Simulation summary

| Compound | Space group | Case | measured | Functional | Remark | Result |
|---|---|---|---|---|---|---|
| Fe3Pt2Ni | No. 12 | at 6 GPa | - | PBEsol | - | longest Ni–X distance (X = first-shell neighbor) 2.619 Å; dilatation ΔV/V -2.493 % |
| CBr4 | No. 36 | - | CBr4 (C2/c): volume 31.88 Å³/atom (diffraction) | optB88-vdW | - | V/N 27.0 Å3/atom |
| Ni6Cu5Al | Immm | -2% uniaxial strain along [010] | - | PBEsol | - | electronic DOS in a window of about ±0.4 eV centered on the Fermi energy 1.099 states/eV per atom; E(ε) − E(0) 0.978 meV atom⁻¹; σ (uniaxial, tension positive) -1.296 GPa |
| Sr3HfTiMnO9 | P3m1 | - | - | MACE-MPA-0 (machine-learned potential) | without LO-TO splitting | highest Γ-point phonon frequency 770 1/cm |